compound & space group & case & method & remark & result & experiment \\
\hline
CuRuO$_{4}$ & P2/c & - & r2SCAN & - & shear modulus 74 GPa; Young modulus 196 GPa & - \\
Zn$_{2}$SiTe$_{4}$ & I$\bar{4}$ & temperature: 300 & r2SCAN & - & lattice contribution to the c-axis thermal conductivity at 300 K from Boltzmann transport theory at the r2SCAN level 4.15 W/(m·K) & - \\
(116) ZnSnBi$_{2}$ surface & I$\bar{4}$2d & - & r2SCAN+rVV10 & - & surface energy γ 0.53 J/m^2 & - \\
Cs$_{2}$NaScI$_{6}$ & Fm$\bar{3}$m & - & HSE06 & - & computed minimum direct band gap 3.37 eV & optical gap = 3.1 eV (powder, diffuse reflectance) \\
BaAl$_{2}$Sb$_{2}$O$_{7}$ & R32 & - & the Bethe-Salpeter equation for an X-ray absorption spectrum (on r2SCAN's bands) & at one of O's 2 sites & Bethe–Salpeter O 1s photoabsorption cross section at the lowest-energy peak 1.74 Mb & - \\
(211) tetragonal calcium titanate perovskite surface & - & - & r2SCAN & - & surface energy γ 1.24 J/m^2 & - \\
Ag2BeSnS4 & I-42m & - & DD-RSH-CAM with spin-orbit coupling & - & computed difference between the lowest direct and fundamental band gaps (E$_{dir}$ − E$_{g}$) in DD-RSH-CAM 0.00 eV & - \\
Aurivillius-phase lead bismuth niobate & Cmc2$_{1}$ & - & Meep, on r2SCAN with the gap of HSE06 & - & wire grid polarizer contrast ratio at 248 nm 10.5 dB; wire-grid transmission for the passed polarisation at 248 nm 57 % & - \\
NdNiSi$_{2}$ & Cmcm & - & r2SCAN with the coupling to phonons & - & r2SCAN electronic specific heat coefficient γ, including any spin-orbit correction 5.31 mJ/(mol K²) & - \\
CdZn$_{3}$Se$_{4}$ & P$\bar{4}$3m & - & r2SCAN & - & computed band gap E$_{g}$ 1.56 eV & CdZn3Se4 (alloy, F-43m): band gap = 2.46 eV (film, 15 K, photoluminescence) \\
YHf$_{2}$N$_{3}$ & P$\bar{3}$m1 & - & PBEsol & - & electrical resistivity due to phonon scattering at 300 K along the least resistive direction 12.54 μΩ·cm; resistivity anisotropy ρ$_{max}$/ρ$_{min}$ 1.01; electron-phonon resistivity at 77 K in the Ziman approximation 1.22 μΩ·cm; temperature coefficient of resistivity (TCR) due to electron-phonon scattering at 300 K 0.444 % per K; τ$_{Drude}$(300 K) 8.2 fs; Drude plasma frequency ω$_{p}$ from PBEsol 6.88 eV & - \\
GaCrO$_{3}$ & C2/c & - & r2SCAN+U & - & negative of the reaction energy with ice 0.22 eV per molecule & - \\
NbZn2Ga & P4/mmm & - & r2SCAN & - & r2SCAN λ⟨ω²⟩ with spin-orbit correction where applied 75 meV²; electron-phonon-coupling-weighted log-average phonon energy 21.1 meV & - \\
Ti$_{4}$CuO$_{2}$ & Cmcm & - & anisotropic Eliashberg theory in r2SCAN & - & anisotropic Eliashberg Tc with the r2SCAN functional (incl. SOC correction, if any) 4.0 K & - \\
Tm2Sc3S6 & C2/m & - & r2SCAN & - & heat of formation -2.27 eV per atom & - \\
Ho$_{2}$CoC & Immm & - & r2SCAN & - & density 8.34 g/cm^3; total DOS at the Fermi energy 0.61 per eV per atom & - \\
CaHf(BO$_{3}$)$_{2}$ & R$\bar{3}$ & - & r2SCAN with independent particles and HSE06's gap, where absorption reaches 1 per μm & - & optical absorption edge taken at α = 1 μm⁻¹ 7.03 eV & - \\
BaAu$_{3}$Cd$_{2}$ & Pnma & - & r2SCAN & - & shear modulus 15 GPa; Young modulus 42 GPa & - \\
CaPdIn$_{2}$ & Cmcm & - & r2SCAN+rVV10 & - & average volume per atom 22.4 Å3/atom & - \\
Gd$_{3}$InO$_{6}$ & R$\bar{3}$ & - & HSE06, on the structure from r2SCAN, of the electrons alone, at long wavelengths & - & birefringence Δn calculated with HSE06 0.026; refractive index n (HSE06) 1.938 & - \\
ScAl2B6 & P6/mmm & - & r2SCAN & - & density 3.38 g/cm^3; E$_{compound}$ − E$_{competing}$ phases 38 meV atom⁻¹; cohesive energy 5.71 eV per atom; total DOS at the Fermi energy 0.18 per eV per atom & - \\
K$_{2}$ZnTe$_{2}$ & Ibam & bands: hse06, direction: fastest, kelvin: 300, field: 100, length: 50, screening: 0.0204 & ensemble Monte Carlo (on r2SCAN's valleys corrected by HSE06, with an input set by hand) & with an input chosen by hand & longitudinal electron mobility (∥ E, Monte Carlo) 69 cm²/Vs & - \\
orthorhombic strontium stannate & Pnma & - & DD-r2SCANH with spin-orbit coupling & - & smallest vertical gap relative to the band gap E$_{g}$, both from DD-r2SCANH 0.04 eV & - \\
Nd$_{2}$MnPtO$_{6}$ & P2$_{1}$/c & - & r2SCAN+U & 4f levels left out & computed band gap E$_{g}$ 1.90 eV & - \\
Mn3Cr3O8 & C2/m & - & r2SCAN+U & - & shear modulus 61 GPa; Young modulus 164 GPa & - \\
Mn$_{3}$Se$_{2}$S$_{4}$ & P3m1 & - & r2SCAN & - & shear modulus 17 GPa; Young modulus 42 GPa & - \\
(001) Ag$_{2}$CdGeS$_{4}$ surface & I$\bar{4}$2m & - & r2SCAN & - & surface energy γ 0.32 J/m^2 & - \\
RbTl$_{3}$O$_{5}$ & Pnma & - & r2SCANh & - & average volume per atom 16.7 Å3/atom & - \\
Ba2MnS3 & Pnma & - & r2SCAN & - & computed minimum direct band gap 2.06 eV & - \\
hexagonal gallium nitride & - & - & r2SCAN+D4 & - & magnetic moment per atom 0.00 μB/atom & - \\
SnHgAg$_{2}$Te$_{4}$ & I$\bar{4}$2m, #121 & - & r2SCAN & - & average volume per atom 34.0 Å3/atom & - \\
Ca$_{2}$RuO$_{4}$ (dicalcium ruthenate) & P2$_{1}$/c & - & r2SCAN & - & max. atomic moment 1.12 μ_B; magnetisation μ$_{0M}$ 0.27 T; absolute spin polarisation at the Fermi level 100 %; energy change from FM to the most stable non-FM ordering 6 meV per magnetic atom & Ca2RuO4 (Pbca): ordered moment = 1.3 μB (for Ru, by neutron diffraction, on a powder) \\